First-principles data

Formula  Space group  measured  Functional  Volume [Å3/atom]
Cu3Se2 (copper selenide)  R32, no. 155  Cu3Se2 (P-421m): volume 17.56 Å³/atom (diffraction)  N12  16.4
Ca3Cd2Se4Te  Cm  -  r2SCAN  26.4